YScH₆O₆ (space group P-6, no. 174) by MACE-MPA-0 (machine-learned potential) (remark: doubtful: the cell is unstable against strain in DFT) => elastic constant C44 22.94 GPa, Poisson's ratio (Hill average) 0.376, longitudinal speed of sound in a polycrystal 5.525 km/s, transverse speed of sound in a polycrystal 2.462 km/s, elastic Debye temperature 407.0 K
BaCu₂Se₂ (space group I4/mmm, no. 139) by GW (G₀W₀@PBE) (remark: doubtful: the step to a band edge, which was taken from another method's bands, may not hold here) => calculated band gap 0.7 eV [measured: BaCu2Se2 (Pnma): band gap 1.8 eV (powder, 295 K, diffuse reflectance)]
lead indium niobate (space group Amm2, no. 38) by MACE-MPA-0 (machine-learned potential) => volume 15 Å³/atom
Pt₃NiGe₂Si₂ (space group Pm, no. 6) by PBEsol => formation energy -0.6 eV/atom
ordered Ge₀.₂₅Si₀.₇₅ (space group R3m, no. 160), -0.75% (0001) biaxial strain by HSE06@PBE => calculated smallest direct gap 1.912 eV
NiAgCu₂ (space group P4mm, no. 99) by PBE (remark: doubtful) => density of states within about 0.2 eV of the Fermi level 0.570 states/eV per atom
Mo3WS5Se3 (space group P3m1), +0.8% biaxial strain in the (0001) plane by MACE-MPA-0+D3(BJ) (machine-learned potential) => volume 19 Å³/atom
L10 AuAg (space group P4/mmm, no. 123), -0.5% (100) biaxial strain by PBE (remark: without LO-TO splitting) => highest zone-center phonon 149 cm-1
TiSiO4 (space group I41md), on the lattice of GeSiO4 by PBEsol+U => electron effective mass 2.17 m_e
ordered InSe₀.₅S₀.₅ (space group P-3m1, no. 164), -4.5% (0001) biaxial strain by PBE+D4 => lowest optical phonon at the zone centre (negative if imaginary) 11.10 cm⁻¹
Ag2YInS4 (space group I-4) by LDA => calculated smallest direct gap 1.356 eV
ε-iron monosilicide (space group P2₁3, no. 198), under 16 GPa pressure by r²SCAN => volume 10 Å³/atom
VTaNbC₃ (space group Cm, no. 8) by r²SCAN+rVV10 => density of states within about 0.4 eV of the Fermi level 0.420 states/eV per atom
silica (space group Cc, no. 9), under uniaxial strain of -1.5% in the [100] direction by r²SCAN (remark: doubtful) => hole mass (harmonic mean over directions) 2.161 m_e
ordered PbSn₂S₁.₅Se₁.₅ (space group Pm, no. 6), under uniaxial strain of -0.5% in the [001] direction by LDA => calculated band gap 0.3 eV
PbRuO3 (space group Pm-3m) by PBEsol => bulk modulus 192 GPa [measured: PbRuO3 (orthorhombic perovskite Pbnm, Pnma): bulk modulus 189.8 GPa (powder, 300 K, synchrotron XRD in diamond anvil cell)]
Nb₃TiO₈ (space group C2/m, no. 12), -1.5% (001) biaxial strain by PBE => longest distance from Ti to its first shell of neighbours 2.021 Å, strain normal to the (001) plane 1.855 %
Pb2TiVS6 (space group Pmm2), +1.6% biaxial strain in the (001) plane, other dimensions held by LDA => magnetic moment 0.1 μB/atom
AuCu3Sn4 (space group C2/m), +3% shear strain between [010] and [100] by LDA => density of states within about 0.2 eV of the Fermi level 0.316 states/eV per atom
PbSiC₂ (space group P3m1, no. 156) by r²SCAN (remark: doubtful: it includes the strain energy of another functional's geometry) => formation energy 0.8 eV/atom
HfSnO₄ (space group Cmmm, no. 65), under uniaxial strain of -0.5% in the [010] direction by PBE => lattice constant a 6.844 Å, lattice constant b 6.863 Å, lattice constant c 3.228 Å, density 7.912 g/cm³, mean distance to the nearest neighbour 2.091 Å, shortest distance from O to its first shell of neighbours 2.088 Å
Ba₄FeNiO₈ (space group Pc, no. 7), +1.5% (001) biaxial strain by PBE => lattice constant a 6.214 Å, lattice constant b 7.824 Å, lattice constant c 11.36 Å, density 5.423 g/cm³, mean distance to the nearest neighbour 2.046 Å, shortest distance from Fe to its first shell of neighbours 1.781 Å
aluminum arsenide (space group R-3m, no. 166) by PBEsol => density of states within about 0.2 eV of the Fermi level 0.394 states/eV per atom, mean Fermi velocity 7.507 10⁵ m/s
boron phosphide (space group P6₃/mmc, no. 194) by PBE => density of states within about 0.2 eV of the Fermi level 0.269 states/eV per atom, mean Fermi velocity 10.47 10⁵ m/s
ordered Ta₀.₅Nb₀.₅Co₂ (space group F-43m, no. 216), ferromagnetic order by rSCAN (remark: doubtful: it includes the strain energy of another functional's geometry) => formation energy -0.1 eV/atom
PdSeS (space group Pca21), +3% uniaxial strain along [010] by rev-vdW-DF2 => volume 21 Å³/atom
Nb₂CN (space group P3m1, no. 156), under uniaxial strain of +2.4% in the [1-100] direction by optB88-vdW => density of states within about 0.2 eV of the Fermi level 0.668 states/eV per atom, mean Fermi velocity 3.789 10⁵ m/s
ReSSe, freestanding sheet by PET-OMat-S (machine-learned potential) => lowest optical phonon at the zone centre (negative if imaginary) 159.0 cm⁻¹
In₃P₂As (space group P3m1, no. 156) by LDA (remark: without LO-TO splitting) => highest zone-center phonon 328 cm-1
La₂Ni₈GaCu (space group P-6m2, no. 187) by MACE-MPA-0 (machine-learned potential) (remark: without LO-TO splitting) => highest zone-center phonon 276 cm-1
Nb2CrSe4 (space group C2/m), -1% uniaxial strain along [100] by SevenNet-0 (machine-learned potential) => energy relative to the unstrained cell 0.448 meV/atom, uniaxial stress, positive in tension -0.748 GPa
Y₂Tl₅In (space group I4/mmm, no. 139) by MACE-MPA-0 (machine-learned potential) => bulk modulus 50 GPa